First-principles data

Compound; Symmetry; Case; Functional; Remark; Result; measured
Au3Cd; Pm-3m; -; DFT (PBE); without LO-TO splitting; top zone-centre optical mode 133 cm⁻¹; -
Ca3Ag3SbPAs; P-6; -; DFT (PBEsol); -; volume 21.2 Å^3/atom; -
ordered W0.5Mo0.5O3; Pmm2; under 5 GPa pressure; DFT (PBE); -; volume 13.9 Å^3/atom; -
Sb2Te3; R-3m; under 8 GPa pressure; PBE+D3(BJ); without LO-TO splitting; top zone-centre optical mode 191 cm⁻¹; Sb2Te3 (rhombohedral, R-3m) at ambient pressure: highest zone-centre phonon = 165 cm⁻¹ (Raman spectroscopy)
InGaO3; R32; R3 configuration, 75% heteroatomic pairs; LAK; -; calculated energy gap 2.29 eV; InGaO3 (β-Ga2O3 type, C2/m): band gap = 3.3 eV (approximate)
Ni3Sn3Sb; Cm; ε_biax = +1.5% in the (100) plane; PET-OMat-S (machine-learned potential); -; volume 18.6 Å^3/atom; -
BN; P63/mmc; +1% (0001) biaxial strain, out-of-plane dimension fixed; HSE06@PBE; -; calculated minimum direct band gap 4.831 eV; BN (hexagonal (layered), P63/mmc): smallest direct gap = 6.42 eV (film, 300 K, photocurrent excitation spectroscopy)
ordered NaCl0.8Br0.2; I4/mmm; constrained to the Ag5Cl4Br lattice; r2SCAN meta-GGA; -; calculated energy gap 5.73 eV; -